Simulation summary

## Bi2VAsO8 (space group I-4)
DFT (PBE) results
computed direct band gap: 2.370 eV

## Ag3Cu3Sn2 (space group Amm2), +1% biaxial strain in the (010) plane
DFT (PBE) results
DOS near EF (about ±0.2 eV): 0.295 states/eV per atom
average in-plane stress (σxx + σyy)/2 (tensile > 0): 0.882 GPa

## gamma-gallium selenide (space group R3m, rhombohedral)
HSE06@PBE results
computed bandgap: 1.37 eV
experimental value: band gap = 2.0 eV

## La2RuAlO6 (space group P4/mmm)
PET-OMat-S (machine-learned potential) results
remark: without LO-TO splitting
highest optical phonon frequency at Γ: 767 cm^-1

## tantalum tungsten molybdenum nitride (Ta2W2MoN5) (space group C2, monoclinic), under 8 GPa pressure
DFT (PBEsol) results
DOS near EF (about ±0.2 eV): 0.394 states/eV per atom

## zirconium tin oxide (ZrSnO4) (space group Cmmm, orthorhombic), -3% biaxial strain in (010), no Poisson relaxation
DFT (PBEsol) results
remark: doubtful
average in-plane stress (σxx + σyy)/2 (tensile > 0): -20.39 GPa

## BaSrZrTiO6 (space group F-43m, cubic)
DFT (PBEsol) results
computed bandgap: 2.40 eV

## silver metaphosphate (AgPO3) (space group R3m, rhombohedral)
rev-vdW-DF2 results
a: 5.510 Å
unit-cell edge length c: 7.799 Å
mass per unit volume: 4.539 g/cc
mean NN distance: 1.693 Å

## hafnium zirconium sulfide (HfZrS4) (space group P-3m1, trigonal)
GW (G0W0@PBE) results
computed direct band gap: 2.404 eV

## CrNbCSi (space group R3m, rhombohedral)
DFT (r2SCAN) results
computed bandgap: 0.00 eV

## indium aluminum antimonide (InAl2Sb3) (space group P3m1, trigonal)
PET-MAD-S 1.6 (machine-learned potential) results
mean atomic volume: 31.2 A^3/atom

## cadmium zinc oxide (CdZn2O3) (space group I-4m2, tetragonal)
LAK results
remark: doubtful: it includes the strain energy of another functional's geometry
E_form: -1.63 eV atom⁻¹